Simulation summary

compound	space group	case	method	remark	result	lab value
LaHfNbO₆	No. 163	+1% biaxial strain in the (0001) plane, other dimensions held	r2SCAN	-	static dielectric constant ε0 33.5	-
YLaInSn	No. 216	on the lattice of CaLaInSn	PET-OMat-S (machine-learned potential)	without LO-TO splitting	maximum zone-center phonon frequency (no LO-TO splitting) 107 cm^-1	-
SnGe₄Si	No. 156	-	LDA	doubtful: it includes the strain energy of another functional's geometry	formation energy 0.06 eV atom⁻¹	-
MnNiAl	No. 129	-	r2SCAN	-	elastic stiffness coefficient c33 261.1 GPa; elastic stiffness coefficient c44 157.3 GPa; Poisson's ratio (Hill) 0.277; isotropic aggregate VP 7.109 km s⁻¹; vt (polycrystal) 3.951 km s⁻¹; Debye temperature from elastic wave velocities 583.6 K	-
LaAgCuGa₃	No. 187	-	PET-MAD-S 1.6 (machine-learned potential)	-	lowest q = 0 optical phonon frequency ν_opt (minus sign if imaginary) 64.35 cm^-1	-
Sc₃Sn	No. 194	-	PBEsol	without LO-TO splitting	maximum zone-center phonon frequency (no LO-TO splitting) 252 cm^-1	-
YPd2In	P63/mmc	at 9 GPa	r2SCAN	-	lowest q = 0 optical phonon frequency ν_opt (minus sign if imaginary) 66.27 cm^-1	-
Mg₂Ru₃In	No. 65	-	RPA@r2SCAN	doubtful: it includes the strain energy of another functional's geometry	formation energy 0.17 eV atom⁻¹	-
La2BiO2	I4/mmm	-	HISS	-	DOS within ~0.4 eV of EF 0.129 states/eV per atom	-
Ra₃CaO₄	No. 65	-	HISS+SOC	-	electron effective mass m* 0.49 m_e	-
Al3PAsSb	P3m1	-	optPBE-vdW	-	electron effective mass m* 0.14 m_e	-
TaCoNiCu	No. 47	-	PET-OMat-S (machine-learned potential)	-	lowest q = 0 optical phonon frequency ν_opt (minus sign if imaginary) 123.5 cm^-1	-
ZnLuGaSe2STe	P1	-	PBEsol	-	bulk modulus B 31 GPa	-
AuInTe₂	No. 1	-	r2SCAN	-	formation energy -0.28 eV atom⁻¹	-
Co₂FeAl	No. 123	-	PBEsol	-	elastic stiffness coefficient c12 79.57 GPa; elastic stiffness coefficient c13 165.3 GPa; elastic stiffness coefficient c33 276.4 GPa; elastic stiffness coefficient c44 160.4 GPa; largest atomic spin magnetic moment 2.723 μB; Poisson's ratio (Hill) 0.277	CoFe0.5Al0.5 (Pm-3m): ordered moment 2.68 μB (film, 10 nm, for Fe, 300 K, XMCD sum rules)
Ti₄AuZn	No. 123	-	PBEsol	-	formation energy -0.27 eV atom⁻¹	-
Hf6Nb2CrIn3	Cmmm	-	PBEsol	-	DOS within ~0.4 eV of EF 0.873 states/eV per atom	-
C49 TiSi2	Cmcm	+3% uniaxial strain along [001]	PBEsol	without LO-TO splitting	maximum zone-center phonon frequency (no LO-TO splitting) 442 cm^-1	-
TlCu₂InCl₆	No. 148	-	r2SCAN	doubtful	mh* (harmonic average over directions) 5.202 m_e	-
SrMg₅Sb₄	No. 164	-	PBEsol	-	elastic stiffness coefficient c13 23.33 GPa; elastic stiffness coefficient c33 74.00 GPa; elastic stiffness coefficient c44 19.45 GPa; Poisson's ratio (Hill) 0.292; isotropic aggregate VP 4.117 km s⁻¹; vt (polycrystal) 2.232 km s⁻¹	-
Cu₂PbGe₃As₆	No. 1	-	BEEF-vdW	doubtful: it includes the strain energy of another functional's geometry	formation energy 0.04 eV atom⁻¹	-
hcp Pd	P63/mmc	-	PET-OMAD-S (machine-learned potential)	-	elastic stiffness coefficient c44 28.78 GPa; Poisson's ratio (Hill) 0.417; isotropic aggregate VP 4.465 km s⁻¹; vt (polycrystal) 1.682 km s⁻¹; Debye temperature from elastic wave velocities 232.4 K	Pd (Fm-3m): longitudinal speed of sound 4.57 km/s (ultrasonic); Pd (fcc, Fm-3m): Poisson's ratio 0.39 (298 K, annealed), transverse speed of sound 1900 m/s, Debye temperature 275 K (calorimetric, approximate)
Ga₂ZnSnN₄	No. 6	-	MACE-MPA-0+D3(BJ) (machine-learned potential)	-	volume per atom 12.6 Å³ per atom	-
KRbTlI3	C2/c	-	r2SCAN	-	maximum zone-centre vibrational frequency of the computational cell 112.4 cm^-1; energy of mixing ΔE_mix (reference states: K₂TlI₃ and Rb₂TlI₃, both in space group Immm) 1.158 meV atom⁻¹	-